Within derived from HSE06, and from the study of self-trapping (r²SCAN, with the carrier's self-interaction removed), with any spin-orbit correction, rubidium calcium mercury fluoride (Rb₂CaHgF₆) [P2₁/m, #11] is found to have a calculated electron polaron level relative to the valence band maximum, with any spin-orbit correction to Eg of 1.77 eV. Within r²SCAN, the (114) surface of Mg8TiHg7 [P4/mmm] (remark: on (114), next to Ti) is found to have a dissociation barrier of adsorbed H₂ (r2SCAN) of 0.09 eV and a r2SCAN transition-state energy for H₂ dissociation of -0.31 eV. Within r²SCAN+U, CdFe₁₆Ge₇O₃₂ [Cm, #8] is found to have a mass density of 5.55 g/cm3 and an energy above the convex hull of competing phases of 13 meV per atom. Within r²SCAN, Zn3Ga24N27H2 [R3m] is found to have an E_form of -0.49 eV per atom. Within r²SCAN+rVV10, Na2TeO3 [P21/c] is found to have a rigidity modulus of 29 GPa and a Young's modulus of 71 GPa. Within r²SCAN+rVV10, Y₂Ge₃Te₆ [C2/m, #12] is found to have a mass density of 5.81 g/cm3 and an E_coh per atom of 3.99 eV per atom. Within r²SCAN, NdYB₂N₄ [R32, #155] is found to have a cell volume per atom of 11.7 Å^3/atom. TcIr₃ intermetallic [Pm3̄m, #221] was studied in r²SCAN, where its rigidity modulus equals 239 GPa and its Young's modulus equals 589 GPa. Interstitial Na in rhombohedral BiAlO3 [R3c] was studied in r²SCAN, against HSE06's band edges, where its donor ionization energy equals 0.38 eV, its acceptor transition level relative to the valence band maximum equals 3.76 eV and its depth ΔE of the deepest defect level from the closer of Ec and Ev equals 0.38 eV. zinc gallium aluminum oxide (ZnGaAlO₄) [Imma, #74] was studied in r²SCAN, where its E_form equals -2.45 eV per atom. The (001) surface of CsAuGa2S4 [P2/m] was studied in r²SCAN+rVV10, where its surface energy γ equals 0.19 J m⁻². TaRu₂ intermetallic [I4/mmm, #139] was studied in r²SCAN, where its bulk modulus B equals 260 GPa. Zn3(BO3)2 [R3c] was studied in r²SCAN, where its cell volume per atom equals 10.5 Å^3/atom. Measurements on Zn3(BO3)2 (Cc) find a volume of 11.16 Å³/atom (diffraction). TiSiSe [P4/nmm, #129] was studied in r²SCAN, where its cell volume per atom equals 17.5 Å^3/atom. Within r²SCAN, Zr36CoAl17C18 [Amm2] (remark: the magnetic order is undecided) is found to have a maximum local moment m_max of 1.69 μB, a μ_0M_s of 0.01 T and an unsigned degree of spin polarisation at EF of 1 %. The (100) surface of Au3TaSe4 [P-43m] was studied in r²SCAN+rVV10, where its surface energy γ equals 0.43 J m⁻².